First-principles data

## Mg2NbPd3 in P4/mmm
GGA-PBEsol results
formation enthalpy: -0.56 eV atom⁻¹

## DyTi2Co2 in I4/mmm, -1.5% uniaxial strain along [100]
SevenNet-0 (machine-learned potential) results
remark: doubtful: it relaxed to a cell whose proportions differ from the given one's by over 8%
elastic strain energy: 1.064 meV atom⁻¹
σ (uniaxial, tension positive): -1.350 GPa

## β-W-type Nb3In, at p = 6 GPa
HSEsol+SOC results
mean atomic volume: 17.5 Å³ per atom
experiment: Nb3In (Pm-3n) at ambient pressure: volume = 18.64 Å³/atom (diffraction)

## wurtzite BeO
r²SCAN results
static relative permittivity: 6.9
experiment: static permittivity = 6.5 (ceramic, at 1 MHz)

## Ag2InAlSe4 in I-4
r²SCAN results
remark: doubtful
κph ∥ c at 300 K: 0.744 W/(m K)

## zinc-blende ZnTe, under +2.25% shear between [110] and [001]
HSE results
computed bandgap: 2.16 eV
experiment: unstrained ZnTe (zincblende, F-43m): band gap = 2.3 eV

## KHS in P21/m, +1.2% biaxial strain in the (001) plane
GGA-PBEsol results
elastic strain energy: 0.757 meV atom⁻¹
average in-plane stress (tensile positive): 0.435 GPa

## In3AlSb3As in Cm
GGA-PBEsol results
mean atomic volume: 31.4 Å³ per atom

## Sr2BiSb2 in Immm
HSE results
mean atomic volume: 33.5 Å³ per atom

## CsLiCdF6 in P312
HSE results
mean atomic volume: 18.7 Å³ per atom

## Al5C3N in P63mc
HSE results
computed bandgap: 1.62 eV
experiment: Al5C3N (alloy, P63/mmc): band gap = 2.2 eV

## L12 Pd3Cu
r²SCAN results
cell parameter a: 3.838 Å
crystallographic density Dx: 11.24 g/cm³
mean nearest-neighbor separation: 2.714 Å
avg. distance from Pd to its 12 NNs: 2.714 Å